First-principles data

r2SCAN run on Mg2Pd6Au (P42/mnm) finished: V/N = 15.5 A^3/atom
r2SCAN run on RbTlPbF6 (P312) finished: V/N = 21.2 A^3/atom
r2SCAN+rVV10 run on NiBi3 (#204) finished: V/N = 27.1 A^3/atom
r2SCAN+rVV10 run on KRaP (#62) finished: V/N = 39.3 A^3/atom
r2SCAN run on ScPt2In (Cmcm) finished: V/N = 18.6 A^3/atom
r2SCAN run on MgAg7Zn2Sb2 (#65) finished: V/N = 18.8 A^3/atom
r2SCAN run on MgAg2Au (#123) finished: V/N = 17.4 A^3/atom
r2SCAN run on Th2PuN5 (#15) finished: V/N = 15.3 A^3/atom
r2SCAN run on TlPdTc2O8 (#2) finished: V/N = 16.8 A^3/atom
r2SCAN+rVV10 run on 1T-VS2 (P-3m1) finished: V/N = 17.6 A^3/atom
r2SCAN run on V6GaSb (#38) finished: V/N = 14.3 A^3/atom
r2SCAN run on YbOsSi (#129) finished: V/N = 19.3 A^3/atom
r2SCAN+rVV10 run on AgHgBr6 (#2) finished: V/N = 31.6 A^3/atom
r2SCAN+rVV10 run on Rb2CaPaS4 (#10) finished: V/N = 28.1 A^3/atom
r2SCAN+rVV10 run on C12H11Br2HgN3O2 (#2) finished: V/N = 11.5 A^3/atom
r2SCAN run on YCo2Zn9 (#141) finished: V/N = 14.7 A^3/atom
r2SCAN run on RbCm(SO4)2 (P2/c) finished: V/N = 15.2 A^3/atom
r2SCAN run on LaGe3 (#194) finished: V/N = 22.0 A^3/atom
r2SCAN+rVV10 run on Pb2AcAgS4 (Cmcm) finished: V/N = 25.6 A^3/atom
r2SCAN run on La3Au3In8 (C2/m) finished: V/N = 25.0 A^3/atom
r2SCAN+U run on SrLaCuAlO5 (Pbcm) finished: V/N = 13.3 A^3/atom
r2SCAN run on Y2FeSi2 (#12) finished: V/N = 19.5 A^3/atom
r2SCAN+rVV10 run on Cs2BeGeTe4 (#70) finished: V/N = 38.6 A^3/atom
r2SCAN+rVV10 run on ThPuBr6 (#148) finished: V/N = 35.5 A^3/atom
r2SCAN run on Y2Cu3Al (P63/mmc) finished: V/N = 17.5 A^3/atom
r2SCAN run on Lu(SeO3)F (P21/c) finished: V/N = 13.0 A^3/atom
r2SCAN+rVV10 run on La2PSe (R-3m) finished: V/N = 27.9 A^3/atom
r2SCAN run on Y2BiPaO8 (#10) finished: V/N = 13.0 A^3/atom
r2SCAN+rVV10 run on C8H10ClNO3 (#2) finished: V/N = 9.4 A^3/atom; vs experiment: volume = 10.06 Å³/atom (223 K, diffraction)
r2SCAN run on CaLa3Ag4 (#123) finished: V/N = 27.1 A^3/atom
r2SCAN+rVV10 run on Au4Bi3Sb (#221) finished: V/N = 24.5 A^3/atom
r2SCAN run on Y12Fe6Al (Im-3) finished: V/N = 24.8 A^3/atom